PBE+D3(BJ) predicts that TaVSe4 (P-6m2) (-2% biaxial strain in the (0001) plane) has an atomic volume of 20 Å³ per atom.

DFT (LDA) gives VZrS2Se2 (P3m1) a calculated band-gap energy of 0.0 eV.

PET-OMat-S+D3(BJ) (machine-learned potential) gives AlIn2Sc2N5 (R3m) (+1.6% biaxial strain in the (0001) plane) an energy relative to the unstrained structure of 8.068 meV per atom and an avg. in-plane stress (+ = tension) of 6.903 GPa.

MACE-MPA-0 (machine-learned potential) predicts that Co4Mn4CN (P4/mmm) has an atomic volume of 11 Å³ per atom.

PET-OMAD-S (machine-learned potential) gives beta-lead(II) fluoride (+3% biaxial strain in the (111) plane, other dimensions held) an energy relative to the unstrained structure of 13.65 meV per atom and an avg. in-plane stress (+ = tension) of 4.075 GPa.

DFT-PBE gives CdFeO2 (Pmmm) an a of 3.180 Å, a lattice constant b of 3.307 Å, a c-axis length of 4.595 Å, a crystallographic density Dx of 6.883 g cm⁻³ and a mean nearest-neighbour (NN) spacing of 2.294 Å.

DFT-PBEsol gives TiYGe (P4/nmm) a N(E) within ~0.2 eV of EF of 1.067 states/eV per atom.

DFT-PBE gives AlScYN3 (P3m1) (on the lattice of YScGaN3) (remark: without LO-TO splitting) an ω_max(Γ) of 621 1/cm.

DFT-PBE predicts that V2MgO4 (Imma) (+1.5% shear strain between [100] and [001]) has a mean nearest-neighbour (NN) spacing of 1.940 Å, a shortest V–neighbor distance in the first coordination shell of 1.879 Å and a first-shell V bond distance (max.) of 2.060 Å.

DFT-PBE predicts that 4H-SrMnO3 (P63/mmc) (-1.5% biaxial strain in the (0001) plane) (remark: not the ground state) has an a of 5.422 Å, a c-axis length of 9.256 Å, a crystallographic density Dx of 5.370 g cm⁻³, a mean nearest-neighbour (NN) spacing of 2.061 Å, a shortest O–neighbor distance in the first coordination shell of 1.889 Å and a first-shell O bond distance (max.) of 1.914 Å. Experimentally, unstrained SrMnO3 (4H hexagonal perovskite, P63/mmc) has a = 5.454, c = 9.092 Å (powder, diffraction).

DFT-PBE gives Ti6BSi2 (P-62m) (+3% biaxial strain in the (0001) plane, other dimensions held) a N(E) within ~0.2 eV of EF of 0.658 states/eV per atom, an energy relative to the unstrained structure of 28.09 meV per atom and an avg. in-plane stress (+ = tension) of 9.606 GPa.

WC predicts that ZnCdSSe (Pmm2) (on the lattice of PbZnSSe) has a calculated band-gap energy of 0.2 eV. In the lab, Cd0.5Zn0.5S0.5Se0.5 (wurtzite, P63mc) shows a band gap of 2.45 eV (film, 300 K, optical transmission).

MACE-MPA-0 (machine-learned potential) predicts that Pd4YSrC4 (F222) has an E_form of 0.4 eV atom⁻¹.

PET-OMAD-S (machine-learned potential) gives Sn2GeSi7 (R3m) an atomic volume of 23 Å³ per atom.

GW (G0W0@PBE) gives rutile TiO2 (P42/mnm) (at 12 GPa) a calculated band-gap energy of 3.3 eV. In experiments on TiO2 (rutile, P42/mnm) at ambient pressure, the band gap is 3.0 eV (direct).

DFT-PBEsol predicts that zirconium silicate (ZrSiO4) (F-43m) (on the lattice of TiSiO4) has a minimum optical phonon frequency ω_min at the Γ point (imaginary modes negative) of -229.7 1/cm, a relative permittivity εr (electronic contribution, averaged over directions) of 2.296, a directionally averaged long-wavelength refractive index of 1.515 and a birefringence Δn (ne − no) of 0.000. Experimentally, unstrained ZrSiO4 (phase not stated) has an electronic permittivity of 3.8 (from refractive index squared). Experimentally, unstrained ZrSiO4 (zircon, I41/amd) has a refractive index of 1.93 (at 589 nm, single value listed) and a size of the birefringence of 0.059 (high-type zircon).

DFT-PBEsol gives Ti5WC3 (Cm) (+1.12% shear strain between [010] and [100]) a N(E) within ~0.2 eV of EF of 0.611 states/eV per atom, an energy relative to the unstrained structure of 0.629 meV per atom and a stress in shear of 1.397 GPa.

PET-OMAD-S (machine-learned potential) predicts that Ge2SiN4 (Cc) (-0.75% biaxial strain in the (001) plane) has an atomic volume of 11 Å³ per atom.

PBE+U predicts that Al2In2Pt4Eu (P6_3/mmc) has an a of 4.343 Å and a c-axis length of 22.20 Å.

DFT-PBEsol predicts that RuRhCo2 (Cmmm) (-0.8% biaxial strain in the (001) plane) has a calculated band-gap energy of 0.0 eV.

DFT-PBE predicts that defect chalcopyrite zinc thiogallate (+1% biaxial strain in the (001) plane) has a calculated band-gap energy of 2.2 eV.

DFT-r2SCAN gives TaNb2TiC4 (P2/m) (+3.6% uniaxial strain along [010]) a first-shell Ti bond distance (max.) of 2.236 Å and a mean transverse strain ε_trans of -0.798 %.

DFT-PBE gives AlGaAs2 (Cm) (remark: doubtful: it includes the strain energy of another functional's geometry) a ΔE relative to the Cm ordered structure (44% unlike pairs) of 0.050 meV per atom.

PET-MAD-S 1.6 (machine-learned potential) predicts that CdMgGe2O6 (R3) has a minimum optical phonon frequency ω_min at the Γ point (imaginary modes negative) of 137.4 1/cm.